1. BiFTe in R-3m: hybrid DFT (HSE06) volume 26.4 Å³/atom
2. GeO4Si in Cc: DFT (PBEsol) volume 15.6 Å³/atom
3. InRu2Ta in Fm-3m: hybrid DFT (HSE06) volume 15.7 Å³/atom
4. HgTe in F-43m, -1.2% biaxial strain in the (001) plane: DFT (PBEsol) volume 34.3 Å³/atom [experiment: unstrained HgTe (F-43m): volume = 34.01 Å³/atom (diffraction)]
5. AlMg2NbO6 in R3: MACE-MPA-0 (machine-learned potential) volume 10.5 Å³/atom
6. Ag3SF2 in C2/m: optB88-vdW volume 16.4 Å³/atom
7. InN (indium nitride) in P-6m2: PET-OMAD-S (machine-learned potential) volume 13.1 Å³/atom [experiment: InN (P63mc): volume = 15.39 Å³/atom (diffraction)]
8. TaW2Nb in C2/m: DFT (r2SCAN) volume 16.8 Å³/atom
9. Hf2S2SeTe in P3m1: rev-vdW-DF2 volume 24.4 Å³/atom
10. ClH2HgN in Pmma, -0.5% uniaxial deformation along [010]: rVV10 volume 15.4 Å³/atom
11. Al2GaLaPt in I4mm: PET-MAD-S 1.6 (machine-learned potential) volume 20.0 Å³/atom
12. AsIn5N2P2 in R3m: DFT (PBEsol) volume 21.6 Å³/atom
13. Pt2Se4Te2W in C2/m: r²SCAN+rVV10 volume 23.1 Å³/atom
14. ZrCu2Zn in Fm-3m: rSCAN volume 14.6 Å³/atom [experiment: volume = 14.75 Å³/atom (diffraction)]
15. Pb4Sn2SeSTe4 in C2: DFT (r2SCAN) volume 32.1 Å³/atom
16. Pd5Ti3 in P4/mmm, under biaxial strain of +1.5% in the (001) plane: DFT (r2SCAN) volume 15.6 Å³/atom